First-principles data

crystal & space group & system & experiment & functional & result \\
\hline
BaGa2Te2Se2 & Cccm & - & - & r²SCAN+rVV10 and r²SCAN & frequency of the strongest Raman-active phonon 174 cm^-1; Raman peak area percent (strongest line) 35; Raman scattering efficiency of the most intense mode 5500 ×10⁻⁹ per cm per sr; total Raman efficiency S_tot 16000 ×10⁻⁹ per cm per sr; average electronic dielectric constant 6.45 \\
La2CuSbS5 & Ima2 & - & band gap = 2.06 eV & r²SCAN & computed direct band gap with SOC 1.77 eV \\
Y4C7 & P2_1/c & hole carriers & - & HSE06 with spin–orbit coupling & Seebeck coefficient at 600 K and a carrier concentration of 1e+18 cm⁻³ 598 uV/K; Seebeck coefficient at 600 K and a carrier concentration of 1e+19 cm⁻³ 402 uV/K; Seebeck coefficient at 600 K and a carrier concentration of 1e+20 cm⁻³ 221 uV/K; Seebeck coefficient at 600 K and a carrier concentration of 1e+21 cm⁻³ 87 uV/K \\
β-hafnium molybdate & C2/c & - & - & r²SCAN & static dielectric constant 12.7 \\